[HSEsol] MnMoN2 [P-6m2], at 9 GPa: largest atomic spin magnetic moment = 2.947 Bohr magnetons
[Stillinger-Weber (force field)] WMoS2Se2, free-standing 2D crystal, uniaxial Δa/a_0 = +3.2% at fixed transverse dimensions, with a the shortest lattice vector: energy difference ΔE with respect to the unstrained lattice = 10.57 meV per atom, uniaxial stress (tension positive) = 3.453 N/m
[DFT (PBEsol)] Sr2HfTiO6 [Fm-3m], biaxial ε_∥ = +1.6%, (001) plane: electron band mass = 0.63 m₀
[MACE-MPA-0 (machine-learned potential)] CdTe [P6422]: lowest ω_opt(Γ) (< 0 if imaginary) = 25.39 cm⁻¹
[DFT (PBEsol)] Y2ScIn3N6 [C2], +0.8% axial strain in the [001] direction: electron band mass = 0.17 m₀
[PET-OMat-S (machine-learned potential)] ordered Sn0.1Ge0.9 [Imm2]: atomic volume = 25.1 Å^3/atom
[EAM (force field)] ordered W0.5Mo0.5 [Amm2], +1.5% [010] uniaxial strain, lateral dimensions fixed: energy difference ΔE with respect to the unstrained lattice = 5.294 meV per atom, stress along the uniaxial loading direction (positive for tension) = 7.042 GPa
[PET-MAD-S 1.6 (machine-learned potential)] MoN [P63/mmc], +1.8% shear strain between [1-100] and [0001]: energy difference ΔE with respect to the unstrained lattice = 1.719 meV per atom, τ = 3.064 GPa
[SevenNet-0 (machine-learned potential)] KAgH2O2 [Pma2] (remark: without LO-TO splitting): highest-frequency Γ mode without LO–TO splitting = 3680 cm⁻¹
[PET-OMat-S (machine-learned potential)] YAlO3 [R-3c], -2.4% axial strain in the [0001] direction: atomic volume = 10.2 Å^3/atom; vs experimental value: unstrained YAlO3 (P63/mmc): volume 12.34 Å³/atom (diffraction)
[DFT-LDA] ordered Sn0.5Ge0.5 [P63/mmc]: atomic volume = 22.8 Å^3/atom
[HSE06 hybrid DFT] ordered Ga2Se1.5Te1.5 [P2/m]: calculated energy gap = 0.00 eV
[SevenNet-0 (machine-learned potential)] Ni2TlS2 [I4/mmm]: atomic volume = 18.5 Å^3/atom; vs experimental value: volume 18.36 Å³/atom (diffraction)
[DFT (PBE)] Ti3CN2 [Immm]: atomic volume = 9.8 Å^3/atom
[r2SCAN meta-GGA] CaFe2Ta2O9 [Cmc21]: largest atomic spin magnetic moment = 3.990 Bohr magnetons
[PBEsol+D3] In3GaAs2Sb2 [P-4m2]: enthalpy of formation = -0.14 eV per atom